DFT results

Compound & Symmetry & Case & Method & Remark & V/N [Å³/atom] & expt. \\
\hline
CuYGeS4 & I-4 & - & r2SCAN meta-GGA & doubtful: it relaxed to a cell whose proportions differ from the given one's by over 8% & 23 & - \\
Cu2TlAlSe4 & I-4 & - & DFT-LDA & - & 23 & - \\
LiAuH2 & R-3m & ε_[0001] = +3%, uniaxial & r2SCAN meta-GGA & - & 11 & - \\
YSc2AlN4 & R-3m & +0.8% biaxial strain in the (10-10) plane & HSE06 hybrid DFT & - & 11 & - \\
NiCu3 & Pmmm & - & MS-B86bl & - & 11 & - \\
PbSn4Se5 & R-3m & - & r2SCAN meta-GGA & - & 28 & - \\
La2Al2Se3S & Pm & - & DFT (PBEsol) & - & 23 & - \\
Ca3CdF8 & Pm-3m & - & PET-OMAD-S (machine-learned potential) & - & 13 & - \\
zinc tantalate & P42/mnm & ε_[001] = -3%, uniaxial & DFT (PBEsol) & - & 11 & unstrained ZnTa2O6 (Pbcn): volume 11.32 Å³/atom (diffraction) \\
Fe3CoB2 & Fmm2 & - & HSEsol & - & 9 & - \\
GaB2P3 & P3m1 & -0.8% biaxial strain in the (0001) plane & r2SCAN meta-GGA & - & 14 & - \\
Sc2AlN3 & Pmmn & - & r2SCAN meta-GGA & - & 10 & - \\
ordered Mg0.25Zn0.75S & Pm & - & PBEsol+U & - & 20 & - \\
ordered Mg0.75Cd0.25Ge2 & R-3m & - & DFT-LDA & - & 21 & - \\
ordered In0.8Ga0.2As & Imm2 & - & SG4 & - & 27 & - \\
La2O3 & R-3c & - & r2SCAN meta-GGA & - & 18 & La2O3 (Ia-3): volume 18.62 Å³/atom (diffraction) \\
CsBiIn2Br6 & R3 & - & HISS & - & 43 & - \\
YO2 & Amm2 & - & MACE-MPA-0 (machine-learned potential) & - & 13 & YO2 (P21/c): volume 17.16 Å³/atom (diffraction) \\
Y4NbV3Si4 & I-42m & - & DFT (PBEsol) & - & 19 & - \\
TiHfSb & I4mm & - & r2SCAN+SOC & - & 20 & - \\
TaWMo4 & Cmmm & - & EAM (force field) & - & 16 & - \\
Si2CN4 & Aea2 & -2.4% uniaxial strain along [100] & r2SCAN+rVV10 & - & 13 & - \\
Li2PbGeTe3Se & Cm & - & HSE06 hybrid DFT & - & 30 & - \\
TiMoC & Cm & - & r2SCAN meta-GGA & - & 13 & - \\